Computed values

| Formula | Space group | Case | expt. | Functional | Remark | Result |
|---|---|---|---|---|---|---|
| ScKSnS$_{4}$ | Imma | - | - | HSE06 | - | density ρ 3.042 g/cm³; average nearest-neighbour interatomic distance 2.626 angstrom; lattice parameter a 7.878 angstrom; b 8.037 angstrom; cell length c 11.42 angstrom; mean distance d$_{avg}$ of the 4 nearest atoms from the K site 2.835 angstrom |
| HBr phase III | Cmc21 | +1.2% biaxial strain in the (001) plane | - | rev-vdW-DF2 | - | harmonic mean of the directional hole effective masses 1.221 m₀; energy relative to the unstrained structure 0.084 meV atom⁻¹; average in-plane stress (tensile positive) 0.113 GPa |
| MnFe$_{3}$Pd | I4mm | - | - | LDA (VWN) | - | net magnetic moment μ 2.08 μB/atom |
| V2MnIr9 | P4/mmm | - | - | HSE06 | not the ground state | net magnetic moment μ 0.29 μB/atom |
| MgAuP | P63/mmc | at 4 GPa | - | vdW-DF2 | - | average volume per atom 19.1 Å³/atom |
| ordered CdSe$_{0.125}$Te$_{0.875}$ | Pmm2 | - | - | Stillinger-Weber (force field) | - | average volume per atom 33.1 Å³/atom |
| Pd$_{2}$Pt$_{4}$Ge$_{3}$ | Amm2 | -1% [010] uniaxial strain | - | PBEsol | - | computed VBM–CBM gap 0.00 eV |
| Ru3Ir4Co | Amm2 | - | - | PBEsol+DMFT | - | largest long-lived d-shell local moment in the paramagnetic state 0.382 Bohr magnetons; maximum equal-time d-shell moment 1.582 Bohr magnetons; m*/m$_{band}$ 1.220 |
| Hf$_{6}$CuAuAl$_{4}$ | I4/mmm | - | - | r2SCAN | - | DOS near E$_{F}$ (about ±0.4 eV) 0.658 states/eV per atom |
| Ti4AsSb2Bi | P2/m | - | - | HSE06 | doubtful: it includes the strain energy of another functional's geometry | formation energy per atom -0.42 eV/atom |
| Sc$_{6}$In$_{2}$ON | P4/mmm | - | - | PBEsol | - | elastic stiffness c33 218.1 GPa; elastic stiffness c44 81.76 GPa; ν$_{VRH}$ 0.206; aggregate compressional wave velocity V$_{P}$ 6.544 km/s; polycrystalline transverse sound velocity 3.982 km/s; elastic Debye temperature θ$_{D}$ 507.9 K |
| ZnHfO$_{3}$ | Amm2 | - | - | WC | - | formation energy per atom -2.32 eV/atom |
| Ag3PO4 | P-43m | - | Ag3PO4 (cubic, P-43n): formation enthalpy = -1.28 eV/atom (298 K) | MS0 | - | formation energy per atom -1.11 eV/atom |
| C28H16N2 | C2/c | - | volume = 10.38 Å³/atom (190 K, diffraction) | rVV10 | - | average volume per atom 10.0 Å³/atom |
| CsAgAu$_{2}$Se$_{2}$ | C2/c | - | - | r2SCAN | - | density ρ 6.853 g/cm³; average nearest-neighbour interatomic distance 2.671 angstrom; lattice parameter a 15.67 angstrom; b 6.032 angstrom; cell length c 10.94 angstrom; β (conventional cell) 132.0 degrees |
| C$_{8}$H$_{4}$As$_{2}$ | P2$_{1}$/c | - | - | r2SCAN+D3(BJ) | - | computed VBM–CBM gap 0.51 eV |